rhombohedral Na$_2$MgC$_2$O$_6$ (R$\bar{3}$), under 2.5 GPa pressure
functional: r2SCAN
remark: without LO-TO splitting
highest Γ-point phonon frequency: 1465 cm^-1

Mg4SeTe3 (Pm)
functional: r2SCAN
remark: without LO-TO splitting
highest Γ-point phonon frequency: 286 cm^-1

MgCdZn2O4 (P3m1)
functional: SevenNet-l3i5 (machine-learned potential)
remark: without LO-TO splitting
highest Γ-point phonon frequency: 560 cm^-1

Sc2TiNbAg4 (Pmm2)
functional: PET-OMat-S (machine-learned potential)
remark: without LO-TO splitting
highest Γ-point phonon frequency: 208 cm^-1

AlB2-type HfB$_2$ (P6/mmm), uniaxial strain ∥ [0001]: +1.6%
functional: PBEsol
remark: without LO-TO splitting
highest Γ-point phonon frequency: 838 cm^-1

CuAu-ordered Ga$_2$AsSb (P$\bar{4}$m2)
functional: PBEsol
remark: without LO-TO splitting
highest Γ-point phonon frequency: 236 cm^-1

trigonal Fe$_3$CoNi$_2$ (P3m1)
functional: PET-OMat-S (machine-learned potential)
remark: without LO-TO splitting
highest Γ-point phonon frequency: 287 cm^-1

Sn3Ge4Si3 (Cm)
functional: PET-MAD-S 1.6 (machine-learned potential)
remark: without LO-TO splitting
highest Γ-point phonon frequency: 419 cm^-1

trigonal AlBN$_2$ (P3m1), -1.6% (0001) biaxial strain
functional: PBEsol
remark: without LO-TO splitting
highest Γ-point phonon frequency: 1024 cm^-1

monoclinic Sn$_7$Si$_5$ (Cm)
functional: SevenNet-0 (machine-learned potential)
remark: without LO-TO splitting
highest Γ-point phonon frequency: 414 cm^-1

tetragonal In$_3$GaAs$_2$Sb$_2$ (P$\bar{4}$m2)
functional: PBE
remark: without LO-TO splitting
highest Γ-point phonon frequency: 206 cm^-1

2H delafossite CuGaO$_2$, -1% (0001) biaxial strain
functional: PET-OMAD-S (machine-learned potential)
remark: without LO-TO splitting
highest Γ-point phonon frequency: 749 cm^-1
observed: unstrained CuGaO2 (rhombohedral delafossite, R-3m): highest zone-centre phonon 729 cm⁻¹ (Raman spectroscopy)

L12 NbRu$_3$, -2.4% biaxial strain in (001), no Poisson relaxation
functional: r2SCAN
remark: without LO-TO splitting
highest Γ-point phonon frequency: 235 cm^-1

B2 HfRu (Pm$\bar{3}$m), -1% (110) biaxial strain
functional: PBEsol
remark: without LO-TO splitting
highest Γ-point phonon frequency: 180 cm^-1

orthorhombic NiAl$_2$ (Immm), -2.4% biaxial strain in (001), no Poisson relaxation
functional: PBEsol
remark: without LO-TO splitting
highest Γ-point phonon frequency: 481 cm^-1

trigonal In$_3$PSb$_2$ (P3m1)
functional: PET-MAD-S 1.6 (machine-learned potential)
remark: without LO-TO splitting
highest Γ-point phonon frequency: 298 cm^-1

TiSiO4 (Cmmm), on the lattice of SnSiO4
functional: LDA
remark: without LO-TO splitting
highest Γ-point phonon frequency: 769 cm^-1

KCl, under 8 GPa pressure
functional: r2SCAN
remark: without LO-TO splitting
highest Γ-point phonon frequency: 233 cm^-1
observed: KCl (Fm-3m) at ambient pressure: highest zone-centre phonon 145.4 cm⁻¹

monoclinic Pt$_4$GeSi$_3$ (Pm)
functional: PET-OMAD-S (machine-learned potential)
remark: without LO-TO splitting
highest Γ-point phonon frequency: 401 cm^-1

orthorhombic TaV$_2$WO$_8$ (Cmm2)
functional: SevenNet-l3i5 (machine-learned potential)
remark: not the ground state; doubtful: it relaxed to a cell whose proportions differ from the given one's by over 8%; without LO-TO splitting
highest Γ-point phonon frequency: 791 cm^-1

rhombohedral In$_4$AlAs$_2$Sb$_3$ (R3m)
functional: PET-OMAD-S+D3(BJ) (machine-learned potential)
remark: without LO-TO splitting
highest Γ-point phonon frequency: 319 cm^-1

orthorhombic Hf$_2$ZrTiO$_8$ (Cmmm), +1.2% (010) biaxial strain
functional: PBEsol
remark: without LO-TO splitting
highest Γ-point phonon frequency: 776 cm^-1

InOCl, sheet
functional: PBE
remark: without LO-TO splitting
highest Γ-point phonon frequency: 588 cm^-1

PdPtSe$_2$S$_2$, nanosheet
functional: PET-OMAD-S+D3(BJ) (machine-learned potential)
remark: without LO-TO splitting
highest Γ-point phonon frequency: 426 cm^-1